First-principles data

Task: estimate the PBEsol result for HfZrNb4C2N4 in C2/m.
Answer: DOS within ~0.4 eV of E$_F$ 0.401 states/eV per atom and mixing energy relative to ZrNb$_2$CN$_2$ and HfNb$_2$CN$_2$ in the Immm structure 0.068 meV atom⁻¹

Task: estimate the PBE result for ordered Mg$_{0.2}$Zn$_{0.8}$S(11$\bar{2}$0) surface in R3m (3.9 Å thick layer).
Answer: average distance from each atom to its closest neighbor 2.276 Å, film thickness (nucleus to nucleus) 2.448 Å and minimum distance between any two atoms 2.262 Å

Q: What does RPBE give for ordered HgS$_{0.5}$Se$_{0.5}$(11$\bar{2}$0) surface in P3m1 (8.5 Å thick layer)?
A: The electron affinity χ is 4.47 eV.

Q: What does PBEsol give for Ge substituting for Al (site 3 of 4) in Ti2WAl9 in P4/mmm (1 in 18)?
A: The unit-cell parameter a is 3.964 Å, the lattice parameter c is 11.67 Å, the avg. dopant–NN distance (12 neighbors) is 2.810 Å and the change in average atomic volume is -0.006 %.

Measurements on SiO2 (C2221) find a volume of 15.08 Å³/atom (diffraction).
Q: What does Vashishta (force field) give for orthorhombic tridymite (SiO2) in C2221?
A: The volume is 14.4 Å3/atom.

Q: What does PET-OMat-S (machine-learned potential) give for the neutral vacancy (site 1 of 2) in dhcp Al (48-atom supercell, referenced to the pure elements)?
A: The formation enthalpy is 0.49 eV.

Q: What does MACE-MPA-0 (machine-learned potential) give for Ni$_2$InSb (nickel indium antimonide) in Pmn2$_1$?
A: The lowest optical-branch frequency at the BZ center (negative for an imaginary mode) is 80.32 1/cm.

Q: What does PBE give for a neutral germanium-on-sulfur antisite defect in a sheet of GeS (32 atoms per supercell)?
A: The electron affinity χ is 4.19 eV.